Computed values

HSE06 predicts that tetragonal Al1 Ca1 Mg1 Pt2 (100) (space group No. 119) (12.3 Å thin film) has a density of electronic states g(E) within roughly 0.2 eV on either side of the Fermi level of 0.319 states/eV per atom.

LDA gives orthorhombic Ge2 Se1 Te1 (space group No. 26) a computed lowest direct bandgap of 0.684 eV.

HISS+SOC predicts that monoclinic Hg1 P2 (space group No. 8) has a computed energy band gap of 0.67 eV.

r²SCAN predicts that rhombohedral Cr1 Ir2 Pd1 (101̄0) (space group No. 166) (7.7 Å thin film) has a mean nearest-neighbor separation of 2.479 Å, a distance between the top and bottom atomic planes of the slab of 7.524 Å and a minimum interatomic distance of 2.192 Å.

r²SCAN gives a lead dopant on a germanium site in stannite-type Cu₂HgGeS₄ (sublattice concentration 1/4) a computed gap between the highest occupied and lowest unoccupied levels of 0.000 eV.

LDA gives Sn substituting for As (next to 4 In) in In3AlAs2Sb2 (space group Pmm2) (1 in 8) (remark: doubtful: it includes the strain energy of another functional's geometry) a substitution energy E_sub of 1.05 eV.

HSE12 gives a technetium dopant on a manganese site in a sheet of Mn2 Ni1 O8 (sublattice concentration 1/6) a computed largest gap near E_F of 3.603 eV, a computed gap between the highest occupied and lowest unoccupied levels of 3.603 eV, a total magnetization of the cell of 6 μ_B and a largest atomic spin magnetic moment of 1.760 μ_B.

r²SCAN predicts that a zinc dopant on a copper site (site 2 of 2) in hexagonal Cu1 Sr1 (space group No. 194) (sublattice concentration 1/16) has a substitution energy E_sub of -0.25 eV.

HSE03 predicts that the (0001) surface of Fe3As (space group P63/mmc) (8.4 Å film) has a density of electronic states g(E) within roughly 0.2 eV on either side of the Fermi level of 0.332 states/eV per atom, a spin polarisation of the electronic states near the Fermi level of -21.57 % and a largest atomic spin magnetic moment of 3.242 μ_B.

HSE06 gives a (100)-oriented slab of Co2 Ge1 (thickness of about 7 Å, with substitution of the outermost Co by Ir) (remark: doubtful: the run may have ended in a false, metastable or unconverged electronic or spin state) a WF of 4.86 eV.

LDA gives a sulfur dopant on an arsenic site in orthorhombic As1 B4 P1 Sb2 (space group No. 25) (sublattice concentration 1/8) a computed gap between the highest occupied and lowest unoccupied levels of 0.000 eV and a computed largest gap near E_F of 0.262 eV.

PBEsol gives the (100) surface of BaPtPdIn2 (space group P4/nmm) (4.7 Å film) a specific surface energy of 0.73 J/m2.

BEEF-vdW gives the (101) surface of BaSr4Ca (space group P4/mmm) (13.3 Å film) a density of electronic states g(E) within roughly 0.2 eV on either side of the Fermi level of 1.505 states/eV per atom.

r²SCAN gives a sheet of Ni5SnSe2 (space group I4/mmm) (2 layers) a WF of 4.87 eV.

HISS predicts that monoclinic Cd1 Cl4 K2 (100) (space group No. 12) (17.2 Å thin film) has a computed energy band gap of 5.70 eV.

SevenNet-0+D3(BJ) (machine-learned potential) gives a neutral indium vacancy in a sheet of Ga3 In1 Se4 (32-atom supercell, elemental reference states) a defect formation enthalpy ΔH_f of 1.84 eV.

LDA predicts that trigonal Hf2 N4 Zr3 (101̄0) (space group No. 164) (11.1 Å thin film) (remark: doubtful: it includes the strain energy of another functional's geometry) has a specific surface energy of 2.96 J/m2.

rev-vdW-DF2 predicts that a neutral Ga-on-La antisite in La2PdZn4Ga3 (space group P-4m2) (30-atom cell, from the pure elements) (remark: doubtful: it includes the strain energy of another functional's geometry) has a defect formation enthalpy ΔH_f of 3.30 eV.

HSE12s gives a nickel dopant on a copper site (site 4 of 4) in trigonal Co1 Cu1 (space group No. 156) (25% Ni doping) (remark: doubtful: the cells may be in different spin or electronic states, so their differences needn't come from the stated change) a density of electronic states g(E) within roughly 0.4 eV on either side of the Fermi level of 0.291 states/eV per atom, a spin polarisation of the electronic states near the Fermi level of -21.59 %, a total magnetization of the cell of 9.2 μ_B and a largest atomic spin magnetic moment of 2.358 μ_B.

rVV10 gives monoclinic Cd1 I2 (space group No. 12) (remark: doubtful: it relaxed to a cell whose proportions differ from the given one's by over 8%) a volume of 36.6 Å³ per atom. When Cd1 I2 (P3m1) is measured, the volume is 35.47 Å³/atom (diffraction).

r²SCAN predicts that tetragonal Al2 Cu1 Sc3 (101) (space group No. 123) (6.1 Å thin film) has a density of electronic states g(E) within roughly 0.2 eV on either side of the Fermi level of 0.772 states/eV per atom.

r²SCAN predicts that Ag2InGa2Sn3 (space group C222) has a density of electronic states g(E) within roughly 0.4 eV on either side of the Fermi level of 0.374 states/eV per atom.

r²SCAN predicts that a gallium dopant on a zinc site (site 2 of 5) in tetragonal Ba2 Cu1 Zn7 (space group No. 115) (14.3% Ga doping) (remark: doubtful: the k-mesh, or the interpolation on it, may be too coarse) has a cell parameter a of 4.444 Å, a c lattice constant of 10.94 Å, an average distance from the dopant site to its 4 nearest neighbors of 2.620 Å and a change in average atomic volume of -0.684 %.

PBEsol gives a titanium dopant on a silver site in trigonal Ag1 Al1 S2 (space group No. 156) (sublattice concentration 1/9) a total magnetization of the cell of 3 μ_B and a largest atomic spin magnetic moment of 1.451 μ_B.